{"formula": "MgTe2", "sg": "Pnnm", "xc": "r²SCAN", "formation energy [eV per atom]": -0.67}
{"formula": "alpha-osmium tetraphosphide", "case": "Co incorporated on the Os sublattice, 1 in 6", "xc": "r²SCAN", "lattice constant a [Å]": 4.712, "lattice constant b [Å]": 4.697, "lattice constant c [Å]": 7.047, "mean distance from the doped site to its 6 nearest neighbours [Å]": 2.338, "change in volume per atom [%]": -0.954}
{"formula": "Pt3Co", "sg": "#123", "case": "(110)-oriented surface, 7.7 Å film", "xc": "LDA", "spin polarisation near the Fermi level [%]": -29.71, "largest spin moment on one atom [μB]": 1.992}
{"formula": "RuCa2Si2", "sg": "#12", "case": "(010)-oriented surface, 8.5 Å film", "xc": "r2SCAN+rVV10", "density of states within about 0.2 eV of the Fermi level [states/eV per atom]": 0.426}
{"formula": "RuCo5Al6", "sg": "Cmmm", "xc": "PBEsol", "density of states within about 0.4 eV of the Fermi level [states/eV per atom]": 0.364}
{"formula": "ordered Cd0.5Zn0.5S", "sg": "#115", "case": "neutral interstitial O atom, 32-atom cell, from the pure elements", "xc": "PBEsol", "formation energy [eV]": 0.13}
{"formula": "Cr2WTiN2", "sg": "#99", "xc": "HSE12+SOC", "calculated band gap [eV]": 0.00}
{"formula": "Zn3AgAu12", "sg": "#123", "case": "neutral missing Au atom (site 2 of 5), 32-atom cell, from the pure elements", "xc": "r²SCAN", "formation energy [eV]": 0.43}
{"formula": "NbMo4PtAl2", "sg": "Pm", "xc": "PBEsol", "volume [Å³ per atom]": 15.3}
{"formula": "Al2Zn9Y3", "sg": "#12", "case": "Pb incorporated on the Al sublattice, 1 in 4", "xc": "LDA", "remark": "doubtful: it includes the strain energy of another functional's geometry", "substitution energy [eV]": 0.86}
{"formula": "FeNb2O6", "sg": "C2/m", "case": "(010) surface, 7.5 Å film", "experiment": "bulk FeNb2O6 (columbite, Pbcn): band gap = 2.08 eV (Fe2+ to Nb5+ charge transfer)", "xc": "HSEsol", "calculated band gap [eV]": 2.65}
{"formula": "AuGeAs2", "sg": "#122", "case": "Ga incorporated on the Au sublattice, 1 in 8", "xc": "PBEsol", "substitution energy [eV]": -0.91}
{"formula": "CuBa2P2O8", "case": "(001) surface slab, about 13 Å thick, with S for the outermost O", "xc": "PBEsol+DMFT", "calculated band gap [eV]": 2.22}
{"formula": "Al3LaO6", "sg": "#15", "case": "(001)-oriented surface, 10.9 Å film", "xc": "PBEsol+D3(BJ)", "ionization energy [eV]": 5.87}
{"formula": "Ni2PdPtFe2", "sg": "#123", "case": "(110)-oriented surface, 7.4 Å film", "xc": "HISS", "calculated band gap [eV]": 0.00}
{"formula": "ScY3O6", "sg": "#148", "case": "Mn incorporated on the Sc sublattice (site 2 of 2), 1 in 4", "xc": "HSE06", "remark": "doubtful", "calculated widest gap near the Fermi level [eV]": 3.379}
{"formula": "AuNiTe4", "sg": "#10", "xc": "HSE06", "density of states within about 0.4 eV of the Fermi level [states/eV per atom]": 0.421}
{"formula": "Heusler Ni2MnSb", "xc": "PBEsol", "density of states within about 0.4 eV of the Fermi level [states/eV per atom]": 0.573, "spin polarisation near the Fermi level [%]": -12.49, "largest spin moment on one atom [μB]": 3.480}
{"formula": "MoO3 (molybdenum(VI) oxide)", "sg": "#1", "case": "neutral missing Mo atom (site 1 of 4), 32-atom cell, Mo-rich", "xc": "LDA", "remark": "doubtful: it includes the strain energy of another functional's geometry", "formation energy [eV]": 11.30}
{"formula": "Pd2FeSeS", "sg": "#46", "xc": "PBEsol", "formation energy [eV per atom]": -0.38}
{"formula": "AlTa3C2 MAX phase", "case": "vanadium incorporated on the Ta sublattice (3-fold site), 1 in 24", "xc": "r²SCAN", "lattice constant a [Å]": 3.082, "lattice constant c [Å]": 19.15, "mean distance from the doped site to its 3 nearest neighbours [Å]": 2.099, "change in volume per atom [%]": -0.606}
{"formula": "MgPSe3", "case": "Te incorporated on the Se sublattice in a sheet, 1 in 24", "xc": "SCAN+rVV10", "ionization energy [eV]": 6.17}
{"formula": "Nb2V2C3", "sg": "C2/m", "case": "(001) surface, 10.0 Å film", "xc": "HSE06", "calculated band gap [eV]": 0.00}
{"formula": "ordered LaP0.5As0.5", "sg": "#166", "xc": "PBEsol", "density of states within about 0.2 eV of the Fermi level [states/eV per atom]": 0.126}
{"formula": "Al4GaAg2", "sg": "#166", "case": "Zn incorporated on the Ag sublattice, 1 in 8", "xc": "PBEsol", "density of states within about 0.4 eV of the Fermi level [states/eV per atom]": 0.322}
{"formula": "Al3Ga4P7", "sg": "#119", "case": "Si incorporated on the P sublattice (site 3 of 4), 14.3% Si", "xc": "HISS", "calculated gap between filled and empty levels [eV]": 0.000}
{"formula": "Al4Ga4NP7", "sg": "#8", "case": "neutral Ga-on-P antisite defect (site 3 of 7), 32-atom cell, from the pure elements", "xc": "LDA", "remark": "doubtful: it includes the strain energy of another functional's geometry", "formation energy [eV]": 2.23}
{"formula": "Mg2SrO3", "sg": "#71", "case": "(100)-oriented surface, 6.7 Å film", "xc": "r2SCAN+D3(BJ)-ATM", "electron affinity [eV]": 1.81}
{"formula": "Zn2Rh2Sr", "sg": "#139", "xc": "r²SCAN", "density of states within about 0.2 eV of the Fermi level [states/eV per atom]": 0.397}
{"formula": "Hf2PbC", "sg": "P63/mmc", "case": "Si substituting for C, 1 in 8", "xc": "r2SCAN+SOC", "remark": "doubtful: it includes the strain energy of another functional's geometry", "substitution energy [eV]": 2.52}
{"formula": "In2CuAgSe4", "sg": "#121", "case": "(100)-oriented surface, 5.9 Å film", "experiment": "In2CuAgSe4 (alloy, I-42d): band gap = 1.14 eV (film, optical absorption)", "xc": "HSEsol", "calculated smallest direct gap [eV]": 1.270}
{"formula": "InPtRhSc", "sg": "#119", "xc": "PBEsol", "bulk modulus [GPa]": 168}